| Formula | Symmetry | System | Method | Remark | Result | measured |
|---|---|---|---|---|---|---|
| Ge6Ta3V7 | P-62m | (10-10)-plane biaxial strain: +4.5%, cell clamped out of plane | DFT (PBEsol) | - | density of states within about 0.4 eV of the Fermi energy 0.790 states/eV per atom; strain energy 72.48 meV atom⁻¹; half-trace of the in-plane stress tensor (compression negative) 16.29 GPa | - |
| Au2CaIn | Fm-3m | with the lattice vectors of YAu2In | DFT (PBE) | - | density of states within about 0.2 eV of the Fermi energy 0.375 states/eV per atom; Fermi velocity averaged over the Fermi surface 9.644 10⁵ m/s; direction-averaged Drude plasma frequency 6.634 eV; (ρλ)_avg over directions 11.23 10⁻¹⁶ Ω m² | - |
| NiPtSi | Pm | - | RPBE | - | density of states within about 0.2 eV of the Fermi energy 0.255 states/eV per atom | - |
| HfZr3O8 | I-42m | -1% uniaxial strain along [110] | DFT (PBEsol) | - | a 5.053 Å; unit-cell edge length c 10.35 Å; calculated density 7.295 g/cc; mean nearest-neighbour (NN) spacing 2.068 Å; minimum distance from O to its nearest neighbors 2.061 Å; distance from O to its farthest first-shell neighbor 2.080 Å | - |
| wurtzite MnTe | - | pressurized to 3 GPa | DFT (PBE) | - | calculated density 4.974 g/cc; mean nearest-neighbour (NN) spacing 2.704 Å; shortest Mn–X distance (X any atom) 2.704 Å | MnTe (hexagonal, P63/mmc) at ambient pressure: density = 6 g/cm³ (298 K) |
| NbCo2Ni | Pmm2 | - | RPBE | - | density of states within about 0.2 eV of the Fermi energy 0.880 states/eV per atom; Fermi velocity averaged over the Fermi surface 2.812 10⁵ m/s; spin polarization ratio near the Fermi energy -37.75 %; maximum atom-resolved spin moment 1.457 μB | - |
| MgCr2S4 | Fd-3m | - | r2SCAN meta-GGA | - | average volume per atom 19 Å³/atom | - |
| B4LaRu6Th | P6/mmm | biaxial ε_∥ = -3%, (10-10) plane | DFT-LDA | - | density of states within about 0.4 eV of the Fermi energy 0.714 states/eV per atom | - |
| AlAs2Tl | P4/mmm | pressurized to 3 GPa | DFT (PBEsol) | without LO-TO splitting | highest-frequency Γ mode without LO–TO splitting 228 cm⁻¹ | - |
| Nb2CN | P4/mmm | +1% biaxial strain in the (001) plane, other dimensions held | DFT (PBEsol) | doubtful | strain energy 4.901 meV atom⁻¹ | - |
| Bi2GeSb2Te7 | P3m1 | - | rVV10 | doubtful: the gap is so narrow that the bands may be inverted | orientationally averaged effective hole mass (harmonic average) 0.075 m₀ | - |
| GeHf3Si3Ta | Pm | - | rSCAN | doubtful: the cells may differ in a second way, such as a distortion that only some of them made, so their differences needn't come from the stated change | density of states within about 0.2 eV of the Fermi energy 0.369 states/eV per atom | - |
| Cd2Hg2SSeTe2 | Pmm2 | biaxial ε_∥ = +1%, (001) plane | PET-OMat-S+D3(BJ) (machine-learned potential) | - | strain energy 0.656 meV atom⁻¹; half-trace of the in-plane stress tensor (compression negative) 0.340 GPa | - |
| CoGd2Si3 | P6/mmm | - | PBE+U | - | calculated gap between occupied and unoccupied bands at the sampled k-points (may overestimate the band gap, reported as 0 below 0.1 eV) 0.00 eV | - |
| V3W4N7 | P3m1 | +0.8% uniaxial strain along [0001] | PET-OMat-S (machine-learned potential) | - | average volume per atom 10 Å³/atom | - |
| NiAs-type MoN | P63/mmc | under +6.75% shear between [1-100] and [11-20] | DFT (PBE) | - | density of states within about 0.2 eV of the Fermi energy 0.488 states/eV per atom; Fermi velocity averaged over the Fermi surface 6.773 10⁵ m/s | - |
| C49 Si2Zr | - | biaxial ε_∥ = -1%, (001) plane | DFT (PBEsol) | - | average volume per atom 16 Å³/atom | unstrained Si2Zr (Cmcm): volume = 16.71 Å³/atom (diffraction) |
| Cl2H4MnO2 | C2/m | - | DFT (PBEsol) | - | net magnetic moment μ 0.6 μ_B/atom | - |
| cubic perovskite AgO3Ta | - | biaxial ε_∥ = -2%, (001) plane | r2SCAN meta-GGA | - | strain energy 18.19 meV atom⁻¹; half-trace of the in-plane stress tensor (compression negative) -11.68 GPa | - |
| ordered In0.625Al0.375N | C2/m | - | SCAN | - | electron effective mass 0.17 m₀ | - |
| BaO6SrTa2 | P4/mmm | - | DFT (PBE) | - | average volume per atom 14 Å³/atom | - |
| Co2Dy2In3 | Pnma | - | DFT (PBE) | - | a 18.12 Å; b 4.283 Å; unit-cell edge length c 7.428 Å | - |
| O3W | P4/nmm | under +1.5% shear between [001] and [110] | HSE06@PBE | - | calculated band gap 2.2 eV | unstrained O3W (monoclinic, P21/c): band gap = 2.8 eV |
| AlCoNi | Cm | - | DFT-LDA | - | calculated band gap 0.0 eV | - |
| BiTe3V | - | free-standing 2D crystal, with the lattice vectors of BiSbTe3 | DFT-LDA | doubtful | ionization potential (IP) 4.4 eV | - |
| Fe2SnPb | P-6m2 | - | MACE-MPA-0 (machine-learned potential) | - | K_0 95 GPa | - |
| MnScVZr | Pmmm | under +6.75% shear between [100] and [010] | DFT (PBE) | not the ground state | density of states within about 0.2 eV of the Fermi energy 1.228 states/eV per atom; Fermi velocity averaged over the Fermi surface 2.345 10⁵ m/s; spin polarization ratio near the Fermi energy -48.35 %; maximum atom-resolved spin moment 2.686 μB; strain energy 10.08 meV atom⁻¹; shear stress τ 2.834 GPa | - |
| ScInN2 | P4/mmm | - | SevenNet-0 (machine-learned potential) | - | softest optical mode frequency at q = 0 (negative if unstable) 152.8 cm⁻¹ | - |
| cubic AgBr6Cs2Sb | - | biaxial ε_∥ = -1%, (001) plane | HSE06@PBE | - | calculated E_g^dir 2.686 eV | - |
| ordered GaSb0.25As0.75 | P-43m | -1.5% [110] uniaxial strain | GFN1-xTB (tight binding) | - | average volume per atom 25 Å³/atom | - |
| c-BN | - | - | rev-vdW-DF2 | - | Voigt–Reuss–Hill shear modulus 379.6 GPa; aggregate Young's modulus Y (VRH) 849.0 GPa; second-order elastic constant C11 774.9 GPa; second-order elastic constant C12 168.4 GPa; second-order elastic constant C44 441.1 GPa | shear modulus = 405 GPa (cubic, polycrystal, 298 K), Young's modulus = 850 GPa (cubic, polycrystal, bulk, 100 nm indent depth, nanoindentation), C11 = 820 GPa (cubic, 298 K), C12 = 190 GPa, C44 = 480 GPa |
| fluorite O2Zr | - | - | DFT (PBEsol) | - | orientationally averaged effective hole mass (harmonic average) 0.703 m₀ | - |